With PBEsol, we obtain for the tantalum vanadium rhodium antimonide Ta5VRhSb (Pmm2) a DOS near EF (about ±0.2 eV) of 1.307 states/eV per atom, a spin polarization near the Fermi level of 2.86 %, a GH of 77.85 GPa, a modulus of elasticity (Hill average) of 208.0 GPa, a largest atomic spin magnetic moment of 0.188 μB and a ν_VRH of 0.336.
With LAK, we obtain for the strontium chromium rhenium oxide Sr2CrReO6 (Fm-3m) (remark: doubtful) a DOS near EF (about ±0.2 eV) of 0.267 states/eV per atom, a spin polarization near the Fermi level of -100 % and a largest atomic spin magnetic moment of 2.639 μB.
With WC, we obtain for Lu2IrCo (P4/mmm) a DOS near EF (about ±0.2 eV) of 0.404 states/eV per atom, a mean Fermi velocity ⟨vF⟩ of 5.488 10⁵ m/s, a spin polarization near the Fermi level of 25.54 % and a largest atomic spin magnetic moment of 0.624 μB.
With mBEEF, we obtain for the zirconium ruthenium silicide ZrRu5Si4 (P4/mmm) (+1.12% [001]/[100] shear strain) a DOS near EF (about ±0.2 eV) of 0.354 states/eV per atom.
Calculations on intermetallic Au3Pd7 (C2/m) with r2SCAN+D3(BJ)-ATM yield a DOS near EF (about ±0.2 eV) of 1.156 states/eV per atom.
Calculations on intermetallic Al2Cu (I4/mmm) with PBEsol+D3(BJ) yield a DOS near EF (about ±0.2 eV) of 0.344 states/eV per atom and a mean Fermi velocity ⟨vF⟩ of 11.34 10⁵ m/s.
Calculations on the thallium silver antimonide Tl2AgSb (Amm2) (at 2 gigapascals) with mBEEF yield a DOS near EF (about ±0.2 eV) of 0.319 states/eV per atom and a mean Fermi velocity ⟨vF⟩ of 8.285 10⁵ m/s.
With HSE03, we obtain for intermetallic Ni2AgCu5 (C2/m) (uniaxially strained by +3% along [001]) a DOS near EF (about ±0.2 eV) of 0.265 states/eV per atom, a spin polarization near the Fermi level of -15.22 % and a largest atomic spin magnetic moment of 0.881 μB.
With r2SCAN-L, we obtain for the iron palladium arsenide FePdAs (P4/nmm) (keeping the FePdP lattice) a DOS near EF (about ±0.2 eV) of 0.695 states/eV per atom, a spin polarization near the Fermi level of -74.97 % and a largest atomic spin magnetic moment of 1.134 μB.
With r2SCAN, we obtain for the lead copper platinum oxide PbCuPt2O6 (Cmmm) a DOS near EF (about ±0.2 eV) of 0.412 states/eV per atom, a spin polarization near the Fermi level of -38.66 % and a largest atomic spin magnetic moment of 0.408 μB.
Calculations on the barium niobium boride BaNbB4 (P6/mmm) with LDA yield a DOS near EF (about ±0.2 eV) of 0.299 states/eV per atom.
With r2SCAN, we obtain for intermetallic Ni2AuIn4 (R-3m) a DOS near EF (about ±0.2 eV) of 0.466 states/eV per atom, a GH of 29.33 GPa, a modulus of elasticity (Hill average) of 79.56 GPa, a single-crystal elastic constant C11 of 118.1 GPa, a single-crystal elastic constant C12 of 76.69 GPa and a single-crystal elastic constant C13 of 76.31 GPa.
Calculations on CuAsSe4 (C2/m) (+1.8% shear strain between [100] and [010]) with PBEsol yield a DOS near EF (about ±0.2 eV) of 0.509 states/eV per atom, an energy difference ΔE with respect to the unstrained lattice of 0.344 meV/atom and a shear component of the stress tensor of 0.309 GPa.
Calculations on intermetallic Co2PdPt2 (C2/m) (keeping the Co2PdNi2 lattice) with r2SCAN yield a DOS near EF (about ±0.2 eV) of 0.720 states/eV per atom, a spin polarization near the Fermi level of -57.27 % and a largest atomic spin magnetic moment of 1.924 μB.
Calculations on MnCo2Ge (Fm-3m) with HSE06 yield a DOS near EF (about ±0.2 eV) of 0.378 states/eV per atom, a spin polarization near the Fermi level of -11.30 % and a largest atomic spin magnetic moment of 3.597 μB. Experiment gives it an ordered moment of 3.25 μB (for Mn, XMCD).
Calculations on the lutetium hafnium nitride Lu3HfN4 (Cmmm) with PBEsol yield a DOS near EF (about ±0.2 eV) of 0.129 states/eV per atom.